First-principles data

formula, space group, system, experiment, theory, remark, result
ordered Sb₂S₁.₅Se₁.₅, -, two-dimensional crystal, -, HSE06@PBE, -, theoretical minimum direct energy gap 1.890 eV
monoclinic ordered In₀.₄Ga₀.₆P₀.₈As₀.₂, Cm, -2% uniaxial strain along [100], -, PBEsol, -, theoretical minimum direct energy gap 0.874 eV
cubic MgS, F-43m, -, -, GW (G0W0 from PBE), -, theoretical minimum direct energy gap 4.966 eV
rhombohedral ordered In₀.₄Al₀.₆P, R3m, -, -, r2SCAN, -, theoretical minimum direct energy gap 2.067 eV
wurtzite ZnTe, -, -0.8% biaxial strain in the (10-10) plane, "ZnTe (P63mc): band gap = 2.3 eV (nanostructure, micro-photoluminescence of single nanowires at room temperature); unstrained ZnTe (F-43m): hole mass = 0.65 m_e (298 K)", HSE06, -, theoretical minimum direct energy gap 2.218 eV; hole eff. mass (directional harmonic avg.) 0.323 m0; E_strained − E_unstrained 1.200 meV atom⁻¹; ⟨σ∥⟩ (tension positive) -0.755 GPa
Rb2PdF3Cl, Amm2, -, -, PBEsol, -, theoretical minimum direct energy gap 1.587 eV
monoclinic KrF₃, P2₁/c, at 1 GPa, -, evGW@r2SCAN, -, theoretical minimum direct energy gap 7.993 eV
monoclinic GeF₄, C2/c, -, -, PBEsol+D3(BJ), -, theoretical minimum direct energy gap 5.870 eV
Ag2SnS2Te, Cmc21, -, -, HSE06, -, theoretical minimum direct energy gap 1.197 eV
hexagonal NaCaLuH₆, P-6, +1.6% biaxial strain in the (11-20) plane, -, MN15, -, theoretical minimum direct energy gap 6.499 eV
CHI3, P63, at 3 GPa, -, GLLB-SC, -, theoretical minimum direct energy gap 3.083 eV
tetragonal NaNbWO₆, P-42₁m, "+1% biaxial strain in the (001) plane, other dimensions held", -, GW (G0W0 from HSE06), -, theoretical minimum direct energy gap 4.325 eV
trigonal ordered In₀.₃₇₅Ga₀.₆₂₅Se₀.₆₂₅S₀.₃₇₅, P3m1, at 1 GPa, -, SCAN, -, theoretical minimum direct energy gap 1.142 eV
monoclinic HgAlInS₂Te₂, C2, -, -, HSE06@PBE, -, theoretical minimum direct energy gap 1.509 eV
orthorhombic ordered In₀.₂Ga₀.₈P₀.₆Sb₀.₄, Imm2, -, -, HSE06, -, theoretical minimum direct energy gap 0.762 eV
Pb2ZrSnO6, Pm, +0.75% biaxial strain in the (001) plane, -, HSE06@PBE, -, theoretical minimum direct energy gap 3.713 eV
La₂Sn₂O₇ pyrochlore, -, +1.5% uniaxial strain along [110], "unstrained La2Sn2O7 (pyrochlore, Fd-3m): band gap = 4.5 eV", HSEsol, -, theoretical minimum direct energy gap 4.261 eV
tetragonal K₅PdAgO₂, P4/mmm, +2% uniaxial strain along [001], -, M06-2X, doubtful, theoretical minimum direct energy gap 3.252 eV
monoclinic Ga₃Al₃Sb₂PAs₃, Cm, -3% uniaxial strain along [100], -, optB88-vdW, -, theoretical minimum direct energy gap 1.012 eV
orthorhombic CuC₂N₃, Pnma, -, -, HSE06, -, theoretical minimum direct energy gap 4.173 eV
monoclinic Ba₂ZnAsBi, P2₁/m, -1% biaxial strain in the (010) plane, -, PBEsol, doubtful: the gap is so narrow that the bands may be crossed or inverted, theoretical minimum direct energy gap 0.116 eV
NiAs-type MgTe, P63/mmc, +3% biaxial strain in the (0001) plane, unstrained MgTe (F-43m): band gap = 3.5 eV (quoted in the Experimental column of Table 1), LDA, -, theoretical minimum direct energy gap 1.224 eV
trigonal ZrP₂O₆F₂, P-3m1, -, -, LDA, -, theoretical minimum direct energy gap 4.263 eV
C8H4N2S2, P21/c, at 6 GPa, -, r2SCAN+D4, -, theoretical minimum direct energy gap 2.792 eV